Simulation summary

InCu₄Gd (F4̄3m) was studied in HSE12s (remark: doubtful), where its largest single-site spin moment (m_max) equals 6.952 Bohr magnetons. When it is measured, the ordered moment is 6.9 μB (for Gd, 2 K, hot-neutron powder diffraction).